Computed values

PET-OMAD-S (machine-learned potential) predicts that alpha-magnesium hydride (P4₂/mnm) has a volume of 10 Å³ per atom. In experiments on it, the volume is 10.27 Å³/atom (diffraction).
DFT-LDA predicts that B2 cobalt aluminide has a volume of 11 Å³ per atom.
DFT (PBEsol) predicts that CuSe2 (Pa-3) has a volume of 18 Å³ per atom. As measured, CuSe2 (Pnnm) has a volume of 19.43 Å³/atom (diffraction).
rigid-ion Morse (force field) predicts that rhombohedral ordered Mg₀.₅Zn₀.₅O (R-3m) has a volume of 9 Å³ per atom.
PET-OMAD-S (machine-learned potential) predicts that indium monotelluride-II (at 6 GPa) has a volume of 26 Å³ per atom. Measurements on InTe (Fm-3m) at ambient pressure find a volume of 29.22 Å³/atom (diffraction).
WC predicts that cubic RuCu₂Al (F-43m) has a volume of 13 Å³ per atom.
r2SCAN meta-GGA predicts that fluorite-type LaH2 (Fm-3m) has a volume of 15 Å³ per atom. As measured, it has a volume of 15.09 Å³/atom (diffraction).
DFT (PBEsol) predicts that hexagonal ReP₂ (P6₃/mmc) has a volume of 15 Å³ per atom.
MACE-MPA-0 (machine-learned potential) gives fcc copper (-1.6% biaxial strain in the (001) plane) a volume of 12 Å³ per atom. As measured, unstrained Cu (Fm-3m) has a volume of 11.50 Å³/atom (diffraction).
DFT (PBEsol) gives rhombohedral copper gallium selenide (R-3m) a volume of 22 Å³ per atom. As measured, CuGaSe2 (I-42d) has a volume of 21.76 Å³/atom (293 K, diffraction).
r2SCAN+rVV10 gives cubic lead(II) fluoride (Fm-3m) a volume of 17 Å³ per atom. Measurements on it find a volume of 17.38 Å³/atom (diffraction).
PET-OMAD-S (machine-learned potential) predicts that trigonal Al₃P₂Sb (P3m1) has a volume of 23 Å³ per atom.
DFT (PBEsol) predicts that omega-phase titanium has a volume of 16 Å³ per atom. When Ti (P63/mmc) is measured, the volume is 17.66 Å³/atom (diffraction).
LAK gives GePbC2 (P-4m2) a volume of 16 Å³ per atom.
optB88-vdW predicts that NiAs-type IrSn (P63/mmc) (+1.6% biaxial strain in the (0001) plane) has a volume of 21 Å³ per atom. Experimentally, unstrained IrSn (P63/mmc) has a volume of 19.05 Å³/atom (diffraction).
r2SCAN meta-GGA predicts that tetragonal Na₂In (I4/mcm) has a volume of 32 Å³ per atom.
DFT (PBE) predicts that L12 Ni₃Ge (Pm-3m) has a volume of 11 Å³ per atom.
DFT (PBEsol) gives tetragonal ScTiRu₂ (P4/mmm) a volume of 15 Å³ per atom.
MACE-MPA-0 (machine-learned potential) gives trigonal B₂AlP₂As (P3m1) (remark: doubtful: it relaxed to a cell whose proportions differ from the given one's by over 8%) a volume of 15 Å³ per atom.
SevenNet-0 (machine-learned potential) gives tetragonal W₃Ti₂ (I4/mmm) a volume of 16 Å³ per atom.
DFT (PBEsol) predicts that GaAlP2 (P-4m2) has a volume of 20 Å³ per atom.
DFT (PBE) predicts that diamond cubic tin (-1% uniaxial strain along [111]) has a volume of 37 Å³ per atom. Experiment gives unstrained Sn (Fd-3m) a volume of 34.19 Å³/atom (diffraction).
PET-OMat-S (machine-learned potential) gives MoVC (P3m1) a volume of 12 Å³ per atom.
GFN1-xTB (tight binding) gives epsilon-Ti2N (P42/mnm) a volume of 12 Å³ per atom. In experiments on it, the volume is 12.37 Å³/atom (diffraction).
revPBE predicts that trigonal Ta₂VMoC₂ (P3m1) has a volume of 13 Å³ per atom.
r2SCAN meta-GGA predicts that α-gallium has a volume of 19 Å³ per atom. In the lab, it shows a volume of 19.59 Å³/atom (diffraction).
DFT (PBEsol) gives monteponite (cadmium(II) oxide) (at 2 GPa) a volume of 13 Å³ per atom. As measured, CdO (Fm-3m) at ambient pressure has a volume of 12.95 Å³/atom (diffraction).
DFT-LDA gives tetragonal ordered AlP₀.₅As₀.₅ (I-42d) a volume of 21 Å³ per atom.
DFT (PBE) predicts that B4 magnesium selenide (at 3 GPa) has a volume of 26 Å³ per atom.
DFT-LDA predicts that CsSnAs (P63mc) has a volume of 34 Å³ per atom.
PET-MAD-S 1.6 (machine-learned potential) predicts that cubic AuAgIn (F-43m) has a volume of 22 Å³ per atom.
SevenNet-l3i5 (machine-learned potential) predicts that hexagonal niobium monocarbide (P-6m2) has a volume of 12 Å³ per atom. When NbC (Fm-3m) is measured, the volume is 11.16 Å³/atom (diffraction).